Simulation summary

AgCu7 (Fm-3m) by PBEsol → DOS within ~0.2 eV of EF 0.317 states/eV per atom, isotropic shear modulus μ (Hill approximation) 59.72 GPa, Young's modulus (Voigt–Reuss–Hill average) 159.2 GPa, elastic tensor component C11 201.1 GPa, elastic tensor component C12 137.8 GPa, elastic tensor component C44 91.27 GPa
CFeMgNi2 (P4/mmm) by MACE-MPA-0 (machine-learned potential) → B0 149 GPa
H2LiN (P-42_1m) by LDA → volume per atom 6.7 Å³ per atom [experiment: H2LiN (I-4): volume = 8.13 Å³/atom (diffraction)]
Ba2O5RbTa (Immm), -0.8% biaxial strain in the (010) plane by PBEsol → lowest Γ-point phonon frequency excluding acoustic modes (imaginary reported as negative) 53.18 cm^-1, average electronic part of the relative permittivity 4.228, directionally averaged long-wavelength refractive index 2.056
AuPS2 (Pm) by r2SCAN+D4 → E_f -0.21 eV atom⁻¹
Nb3WO6 (R3) by HSE06 → E_f -1.97 eV atom⁻¹
AgAuTa10 (C2/m) by HSE06 → volume per atom 17.9 Å³ per atom
MoP4TaV2 (Pmm2) by HSE06 → calculated bandgap 0.00 eV
AlB2N3 (Cm), -1% uniaxial strain along [100] by rev-vdW-DF2 → strain energy 0.705 meV/atom, applied uniaxial stress (σ > 0 for tension) -2.398 GPa
InKSi (P-6m2) by GAM (remark: doubtful) → electron effective mass 0.57 m₀
Ga4GeSi3Te4 (Cm) by vdW-DF → calculated bandgap 0.43 eV
Ni2RuY3 (P4/mmm) by SevenNet-0 (machine-learned potential) → B0 100 GPa
CORu2 (R3m) by PBEsol (remark: without LO-TO splitting) → highest-frequency Γ mode without LO–TO splitting 567 cm^-1
AgNbO4Rb2 (I-42m) by PBEsol → average electronic part of the relative permittivity 3.401, directionally averaged long-wavelength refractive index 1.844, birefringence (ne − no) -0.124
Al3As2N (I-4m2), at 12 GPa by r2SCAN → volume per atom 16.0 Å³ per atom
TlInS (Cmcm), -2.4% biaxial strain in the (001) plane by PBEsol (remark: without LO-TO splitting) → highest-frequency Γ mode without LO–TO splitting 213 cm^-1
LaPdSn2Si (I4mm) by r2SCAN → volume per atom 23.0 Å³ per atom
Ge3P4RuSn (P1) by LAK (remark: doubtful: it includes the strain energy of another functional's geometry) → E_f -0.13 eV atom⁻¹
La3LuS6 (P3m1) by PBEsol → B0 65 GPa
black phosphorus by PBEsol+D3(BJ) → DOS within ~0.4 eV of EF 0.081 states/eV per atom
Sc2Co3Ga (R-3m) by PET-OMat-S (machine-learned potential) → lowest Γ-point phonon frequency excluding acoustic modes (imaginary reported as negative) 99.30 cm^-1
La4Cu3Ge (Pmm2) by PBEsol (remark: without LO-TO splitting) → highest-frequency Γ mode without LO–TO splitting 182 cm^-1
ClO6Rb2Sc (Fm-3m) by r2SCAN → E_f -0.95 eV atom⁻¹
Cu4ErZn (F-43m) by HSE06 → volume per atom 14.9 Å³ per atom
O8Sn3Sr2 (C2/m) by MACE-MPA-0 (machine-learned potential) → volume per atom 15.4 Å³ per atom
N2Ti3Zr (Amm2) by HSE06 → DOS within ~0.4 eV of EF 0.358 states/eV per atom, Γ-point frequency of the computational cell's topmost phonon branch 620.1 cm^-1, mixing energy relative to Zr2N and Ti2N in the Pnnm structure 47.18 meV/atom
Ca4S7SeSi2 (Pm) by r2SCAN → volume per atom 23.2 Å³ per atom
α-zinc pyrovanadate, -0.5% uniaxial strain along [001] by HSE06 → volume per atom 13.4 Å³ per atom [experiment: unstrained Zn2V2O7 (C2/m): volume = 12.71 Å³/atom (diffraction)]
Ta2Hf2Ru (I4/mmm) by MACE-MPA-0 (machine-learned potential) → volume per atom 18.8 Å³ per atom
LuZr3 (Pmm2) by r2SCAN → density 7.596 g/cc, average distance from each atom to its closest neighbor 3.199 Å, unit-cell parameter a 3.300 Å, b 5.173 Å, length of lattice vector c 5.744 Å, average distance from the Lu site to its 12 nearest neighbors 3.271 Å
RuTi2Zn (P4/mmm) by PET-OMAD-S (machine-learned potential) → lowest Γ-point phonon frequency excluding acoustic modes (imaginary reported as negative) 142.1 cm^-1
K2NiF4-type rubidium tetrafluorozincate by PBE0 → calculated bandgap 7.49 eV